| Compound | Symmetry | System | Theory | Remark | Result | experimental value |
|---|---|---|---|---|---|---|
| Li2Mg2SbP | P4mm, No. 99 | - | TASK | - | calculated energy gap 1.8 eV | - |
| Ti2Hf3CN4 | P-6m2, No. 187 | - | PET-OMat-S (machine-learned potential) | - | bulk modulus 224 GPa | - |
| Ca2La4CoNi3 | Cm, No. 8 | - | r2SCAN meta-GGA | - | enthalpy of formation -0.1 eV atom⁻¹ | - |
| Mn2CoGe | F-43m, No. 216 | uniaxial strain ∥ [001]: +0.75% | DFT (PBEsol) | doubtful | density of states within about 0.2 eV of the Fermi energy 0.829 states/eV per atom; average Fermi velocity 1.242 10⁵ m/s; spin polarisation of the electronic states near the Fermi level 97.27 %; maximum site-projected spin moment 2.642 μB; strain energy 0.207 meV atom⁻¹; σ (uniaxial, tension positive) 0.852 GPa | - |
| Rb2CdF4 | I4/mmm | - | HSE06+BSE | - | binding energy of the lowest Q = 0 exciton 1.530 eV; energy of the first bright exciton 5.478 eV; 589 nm refractive index with excitonic contributions included 1.556 | - |
| Cu2AuAsSe4 | I-42m, No. 121 | - | r2SCAN meta-GGA | doubtful: the cell and its end members may not have kept one structure | mixing enthalpy with respect to I-42m Cu3AsSe4 and I-42m Au3AsSe4 -4.212 meV atom⁻¹ | - |
| kesterite silver zinc tin sulfide | - | - | SevenNet-0 (machine-learned potential) | - | enthalpy of formation -0.4 eV atom⁻¹ | - |
| calcium metaantimonate | C2/m, No. 12 | - | DFT (PBEsol) | - | mean atomic volume 14 Å³/atom | CaSb2O6 (P-31m): volume = 13.27 Å³/atom (294 K, diffraction) |